Calculations on tetragonal As4 Cs1 K1 Mg4 Na2 (I4mm) with PET-OMAD-S (machine-learned potential) yield a volume of 27 Å³/atom.
Calculations on CoCuO4 (I41md) (at 8 GPa) with PBEsol yield a volume of 9 Å³/atom.
Calculations on cubic Co7 Si1 (Fm-3m) with PBEsol yield a volume of 10 Å³/atom.
With PBEsol, we obtain for CdSnZn2Te4 (Fmm2) a volume of 33 Å³/atom.
Calculations on thiourea (CH4N2S) phase VI (under 3 GPa pressure) with r2SCAN+D3(BJ) yield a volume of 9 Å³/atom.
Calculations on tetragonal Nb3 Ta4 W1 (P4/mmm) (uniaxial strain ε = +0.8% along [100]) with PET-MAD-S 1.6 (machine-learned potential) yield a volume of 18 Å³/atom.
Calculations on VRh3 (Pm-3m) (+0.8% biaxial strain in the (111) plane) with TPSS yield a volume of 14 Å³/atom. Experiment gives unstrained VRh3 (Pm-3m) a volume of 13.66 Å³/atom (diffraction).
Calculations on orthorhombic Cu4 Pd8 Sc3 Y1 (Immm) (uniaxial strain ε = +1.5% along [001]) with r2SCAN yield a volume of 16 Å³/atom.
With r2SCAN, we obtain for monoclinic Co1 Ge2 Ni1 Si2 Zr4 (Cm) a volume of 16 Å³/atom.
Calculations on CsAlAsH (P3m1) with PET-OMat-S+D3(BJ) (machine-learned potential) yield a volume of 25 Å³/atom.
Calculations on Ta7W (R-3m) with r2SCAN yield a volume of 18 Å³/atom.
With PBEsol, we obtain for tetragonal Cr1 Mg5 Ni2 O8 (P4/mmm) a volume of 9 Å³/atom.
Calculations on trigonal C2 Ga2 Mn1 Mo3 (P3m1) with PBEsol yield a volume of 12 Å³/atom.
With MACE-MPA-0 (machine-learned potential), we obtain for cubic Cu3 Nb1 (Fm-3m) a volume of 14 Å³/atom.
Calculations on zircon-type scandium vanadate (I4_1/amd) with PBEsol yield a volume of 12 Å³/atom. In the lab, ScVO4 (I41/amd) shows a volume of 11.72 Å³/atom (diffraction).
With vdW-DF3-opt2, we obtain for OF2 (Fm-3m) a volume of 10 Å³/atom.
Calculations on cubic Mg1 Ni4 Zr1 (F-43m) with HSEsol yield a volume of 13 Å³/atom.
With r2SCAN+rVV10, we obtain for trigonal S1 Se5 Si1 Sn2 (P3m1) a volume of 24 Å³/atom.
With MACE-MPA-0 (machine-learned potential), we obtain for orthorhombic Cr1 Hf2 N4 Ti1 (Imma) (Imma ordering, 62% unlike pairs) a volume of 10 Å³/atom.
Calculations on anatase TiO2 (I41/amd) with PBEsol yield a volume of 11 Å³/atom. As measured, it has a volume of 12.01 Å³/atom (diffraction).
Calculations on gamma-gallium selenide (R3m) (uniaxial strain ε = +0.8% along [1-100]) with r2SCAN+D3(BJ) yield a volume of 25 Å³/atom. Measurements on unstrained GaSe (P63/mmc) find a volume of 24.24 Å³/atom (diffraction).
With PBEsol, we obtain for cubic Bi2 N1 P1 Zn6 (Fm-3m) a volume of 18 Å³/atom.
Calculations on monoclinic C5H12N2S (P2_1/c) with HSE06+D3(BJ) yield a volume of 9 Å³/atom. Measurements on C5H12N2S (P21/c) find a volume of 9.82 Å³/atom (293 K, diffraction).
Calculations on trigonal Cd1 Se3 Zn2 (P3m1) with Stillinger-Weber (force field) yield a volume of 24 Å³/atom.